DFT results

Q: What does HSE06 give for Cd3ZnSeTe3 [#25]?
A: The theoretical min. direct gap is 1.488 eV.

Q: What does PET-OMat-S (machine-learned potential) give for In3Al2N4As [R3m] (-1% biaxial strain in the (10-10) plane)?
A: The volume is 15.9 Å³/atom.

Task: estimate the r²SCAN result for ZnAuPt [#107].
Answer: volume 15.3 Å³/atom

Q: What does rVV10 give for C2ZnN2S2 [#14] (remark: doubtful)?
A: The harmonic mean of the directional hole effective masses is 2.269 m_e.

Task: estimate the PBEsol result for Ag4PdRh [#47] (remark: without LO-TO splitting).
Answer: highest optical phonon frequency at Γ 201 1/cm

Task: estimate the HSE06 result for Ni2CoSc3 [#123] (remark: doubtful).
Answer: volume 16.2 Å³/atom

Q: What does r²SCAN give for KCsH2Br4 [#97] (same cell size and shape as CsKH2Cl4) (remark: doubtful: two programs disagree under PBEsol; without LO-TO splitting)?
A: The highest optical phonon frequency at Γ is 989 1/cm.

Task: estimate the GAM result for HgBe7S5Se3 [P3m1].
Answer: formation energy per atom -0.25 eV/atom

Q: What does rVV10 give for white P [P-1] (remark: without LO-TO splitting)?
A: The highest optical phonon frequency at Γ is 581 1/cm.
Measurements on P (orthorhombic A17 black phosphorus, Cmce) find a highest zone-centre phonon of 467 cm⁻¹ (Raman).

Task: estimate the PBEsol result for CuPt2Si [#123].
Answer: volume 13.5 Å³/atom

Q: What does PBEsol give for CdPdY2 [#123]?
A: The direction-averaged ρλ is 14.18 10⁻¹⁶ Ω m², the product of resistivity and electron mean free path in the ab plane is 13.29 10⁻¹⁶ Ω m², the bulk resistivity × MFP, c direction is 16.36 10⁻¹⁶ Ω m², the Poisson's ratio (Hill) is 0.329, the polycrystalline P-wave velocity is 4.028 km s⁻¹ and the polycrystalline transverse sound velocity is 2.034 km s⁻¹.

Task: estimate the TPSS result for Mg2Ge3 [Pnnm].
Answer: formation energy per atom 0.01 eV/atom

Task: estimate the LDA result for ZrIn2Ga [I4/mmm].
Answer: volume 19.6 Å³/atom

Q: What does PBEsol give for LaRb3Br6 [#12] (remark: without LO-TO splitting)?
A: The highest optical phonon frequency at Γ is 164 1/cm.

Q: What does r²SCAN give for Y6P3TeS2 [#12] (+1.12% shear deformation between [100] and [010])?
A: The average DOS within approximately ±0.4 eV of the Fermi level is 0.327 states/eV per atom, the strain-induced change in total energy is 0.541 meV atom⁻¹ and the shear stress is 0.660 GPa.

Q: What does LDA give for Ba2OPo [#129]?
A: The θ_D from the mean sound velocity is 174.7 K.